DFT results

## pyrite-type P2Si (Pa-3)
BEEF-vdW results
cell length a: 5.737 Å
experiment: a = 5.691 Å (diffraction)